orthorhombic Ag3Cd2Eu (Cmmm, No. 65) (with the lattice vectors of EuAg3Au2) was studied in GGA-PBEsol (remark: doubtful), where its electronic DOS in a window of about ±0.2 eV centered on the Fermi energy equals 0.861 states/eV per atom and its spin polarisation of the electronic states near the Fermi level equals 48.89 %.
cuprite Cu2O was studied in MACE-MPA-0 (machine-learned potential), where its lowest zone-centre optic mode frequency (negative when imaginary) equals 56.97 cm-1.
rhombohedral Ti2O3 (R-3c, No. 167) was studied in r²SCAN, where its lowest zone-centre optic mode frequency (negative when imaginary) equals 215.3 cm-1.
Within GGA-PBE, MgZnHF3 (Cmcm) (remark: doubtful: it includes the strain energy of another functional's geometry) is found to have an E_form of -2.19 eV atom⁻¹.
rhombohedral PbInTe (R-3m, No. 166) (pressure: 4.5 GPa) was studied in DFT-LDA, where its atomic volume equals 31.7 Å³ per atom.
tetragonal ZrO2 (P4_2/nmc, No. 137) ((100) biaxial strain, ε∥ = -4.5%, ε⊥ = 0) was studied in rigid-ion Morse (force field) (remark: doubtful), where its E(ε) − E(0) equals 116.0 meV atom⁻¹ and its average in-plane stress (σxx + σyy)/2 (tensile > 0) equals -42.55 GPa.
Within r2SCANh, rhombohedral ordered AlSe0.5S0.5 (R3m, No. 160) (with the lattice vectors of Ga2SeS) is found to have a computed minimum direct energy gap of 3.109 eV.
Within GGA-PBE, tetragonal Zr3BaO6 (P4/mmm, No. 123) is found to have an E_form of -2.73 eV atom⁻¹.
Ta3CN2 (Amm2) was studied in r²SCAN, where its E_form equals -1.05 eV atom⁻¹.
MgNb2O6 (P42/mnm) was studied in GGA-PBEsol, where its E_form equals -2.82 eV atom⁻¹. Measurements on MgNb2O6 (Pbcn) find a formation enthalpy of -2576 kJ/mol (powder, DSC heat of reaction of MgO with Nb2O5).
tetragonal Ga2Te5 (I4/m, No. 87) was studied in RPBE, where its K0 equals 15 GPa.
Within PW91, FeNi (R-3m) is found to have an atomic volume of 11.3 Å³ per atom. When FeNi (P4/mmm) is measured, the volume is 11.49 Å³/atom (diffraction).
monoclinic ordered Ga0.5Al0.5P (Cm, No. 8) was studied in r²SCAN (remark: doubtful), where its average electron effective mass equals 0.25 mₑ.
Within GGA-PBEsol, orthorhombic ordered Mg0.6Cd0.4O (Immm, No. 71) (biaxial ε∥ = +2%, (001) plane) is found to have an average electron effective mass of 0.24 mₑ.
Within PBE+D3(BJ), rhombohedral ScSbSeTe2 (R3m, No. 160) (biaxial ε∥ = -1%, (0001) plane) is found to have an εzz (z normal to the (0001) plane) of 0.753 %.
orthorhombic LiSi (Immm, No. 71) was studied in r²SCAN, where its electronic DOS in a window of about ±0.2 eV centered on the Fermi energy equals 0.162 states/eV per atom and its average electron speed at the Fermi level equals 6.779 10⁵ m/s.
Within mBJ, hexagonal BN (biaxial ε∥ = -2%, (0001) plane) is found to have a computed minimum direct energy gap of 5.536 eV. In experiments on BN (hexagonal (layered), P63/mmc), the smallest direct gap is 6.42 eV (film, 300 K, photocurrent excitation spectroscopy).
rhombohedral ordered Hf0.75Zr0.25Mo2 (R3m, No. 160) was studied in PET-OMAD-S (machine-learned potential), where its E_form equals -0.15 eV atom⁻¹.
CoAgCu4 (R-3m) was studied in MACE-MPA-0 (machine-learned potential) (remark: doubtful: it relaxed to a cell whose proportions differ from the given one's by over 8%), where its lowest zone-centre optic mode frequency (negative when imaginary) equals 94.19 cm-1.
monoclinic GaAuSSe (Cm, No. 8) was studied in r2SCAN+D3(BJ), where its smallest first-neighbour distance of gallium equals 2.326 Å and its largest Ga–ligand distance in the first coordination shell equals 2.539 Å.
Within r2SCAN+rVV10, tetragonal FeMn (P4/mmm, No. 123) (remark: doubtful) is found to have an atomic volume of 10.1 Å³ per atom.
rhombohedral V2Te3 (R-3, No. 148) (biaxial ε∥ = +1%, (0001) plane) was studied in DFT-LDA, where its net magnetization equals 0.77 Bohr magnetons per atom.
B2 GaCo (Pm-3m, No. 221) was studied in r²SCAN, where its electronic DOS in a window of about ±0.2 eV centered on the Fermi energy equals 0.526 states/eV per atom, its average electron speed at the Fermi level equals 2.636 10⁵ m/s, its Drude ħω_p (rms average over x, y and z) equals 4.100 eV and its (ρλ)_avg over directions equals 15.49 10⁻¹⁶ Ω m².
rhombohedral ordered AlP0.25As0.25Sb0.5 (R3m, No. 160) was studied in SevenNet-l3i5 (machine-learned potential), where its atomic volume equals 26.0 Å³ per atom.
AlB5P6 (Amm2) was studied in PBE+D3(BJ), where its electronic DOS in a window of about ±0.4 eV centered on the Fermi energy equals 0.062 states/eV per atom.
Within MACE-MPA-0 (machine-learned potential), InPbSi (P63/mmc) is found to have an atomic volume of 25.5 Å³ per atom.
Within SevenNet-l3i5 (machine-learned potential), NiZrO3 (R3c) is found to have a lowest zone-centre optic mode frequency (negative when imaginary) of 145.8 cm-1.
tetragonal Al5Ti3 (P4/mmm, No. 123) (with the lattice vectors of Mo3Al5) was studied in GGA-PBEsol, where its electronic DOS in a window of about ±0.2 eV centered on the Fermi energy equals 0.596 states/eV per atom.
orthorhombic ordered MnGa0.5Al0.5 (Pmmm, No. 47) (antiferromagnetic order between adjacent (010) planes) was studied in r²SCAN (remark: doubtful: it includes the strain energy of another functional's geometry), where its total energy relative to the ferromagnetically initialized calculation equals -46.42 meV per Mn atom.
Sn2GeSi (Pm) (-1% uniaxial strain along [001]) was studied in GGA-PBEsol, where its E(ε) − E(0) equals 0.925 meV atom⁻¹ and its stress along the uniaxial loading direction (positive for tension) equals -1.066 GPa.
Within BLYP, monoclinic MoSeTe (C2/m, No. 12) (remark: doubtful: it includes the strain energy of another functional's geometry) is found to have an E_form of -0.36 eV atom⁻¹.
Within PET-OMat-S (machine-learned potential), a sheet of PbSeO3 (+1.5% biaxial strain in its plane) is found to have an E(ε) − E(0) of 1.384 meV atom⁻¹ and a mean in-plane stress (σxx + σyy)/2 (negative in compression) of 0.344 N/m.